DFT results

## α-elemental iron, (111) slab, 4.9 Å thin film
GGA-PBE results
work function: 3.93 eV
lab value: work function 4.81 eV (bcc, single crystal, (111) face, photoemission)

## BiSbSe2Te, Cl at the Se position (ClSe) (next to 1 Bi and 2 Sb) in a sheet, on 1 of 8 sublattice sites
PBE+D3 results
remark: doubtful
work function: 4.57 eV

## GeSb2Se4, As at the Se position (AsSe) (next to 3 Sb) in a sheet, biaxial strain ε∥ = +2.4%, As doping level 6.25%
LDA results
remark: doubtful
work function: 5.64 eV

## Na2LiSbO4 [No. 187], (11-20) slab, 9.0 Å thin film
PBE+D3(BJ) results
work function: 4.65 eV

## RuIr [P-6m2], (11-20) surface, 8.1 Å film
LDA results
work function: 4.71 eV

## HfZrCN [No. 156], (11-20) slab, 4.8 Å thin film
GGA-PBE results
work function: 3.41 eV

## yttrium oxide iodide, F at the O position (FO) in a sheet, on 1 of 8 sublattice sites
GGA-PBE results
remark: doubtful
work function: 2.77 eV

## TiNi2AuZn2 [No. 99], (110) slab, 8.4 Å thin film
revPBE results
work function: 3.86 eV

## Pt2GeSi, slab cut parallel to the (001) plane, thickness: approx. 7 Å, indexing: ordered cell
optB88-vdW results
work function: 5.00 eV

## Fe2O3 [R-3c], (0001) surface, 8.9 Å film
WC results
work function: 3.36 eV
lab value: work function 5.4 eV (α, single crystal, (0001) face, polished and annealed)

## LiZrTa [P63/mmc], (10-10) surface, 16.5 Å film
optB86b-vdW results
work function: 3.56 eV

## NiCu2 [No. 225], (311) slab, 11.4 Å thin film
GGA-PBEsol results
work function: 4.51 eV

## MoSn2 [P6222], (0001) surface, 4.9 Å film
HSEsol results
work function: 4.62 eV

## body-centered cubic gold, (001) slab, 11.6 Å thin film
revPBE results
work function: 4.79 eV
lab value: Au (fcc, Fm-3m): work function 5.47 eV (single crystal, (001) face)

## PdNiSi2 [No. 11], (010) slab, 3.4 Å thin film
r²SCAN results
work function: 4.66 eV

## W2MoGeSi5 [No. 8], (010) slab, 9.1 Å thin film
GGA-PBEsol results
work function: 4.41 eV

## GST-124 [No. 166], (10-11) slab, 7.6 Å thin film
LDA results
work function: 4.82 eV

## 1T-PtSSe, ultrathin sheet, layer count 3
rev-vdW-DF2 results
remark: doubtful
work function: 5.79 eV

## Ni3S2 [R32], (0001) surface, 7.0 Å film
GGA-PBE results
work function: 5.26 eV

## niobium monophosphide [No. 109], (110) slab, 3.5 Å thin film
HSE results
work function: 4.24 eV

## trigonal BaSi2 [P-3m1], (11-20) surface, 8.2 Å film
r²SCAN results
work function: 2.99 eV

## CeTiS2 [No. 166], (11-20) slab, 3.7 Å thin film
GGA-PBEsol results
work function: 2.95 eV

## palladium, (111) slab, 4.5 Å thin film
GGA-PBEsol results
work function: 5.36 eV
lab value: work function 5.55 eV ((111) face)

## ThCr2Si2-type SrCo2P2, (101) slab, 10.6 Å thin film
GGA-PBE results
work function: 4.42 eV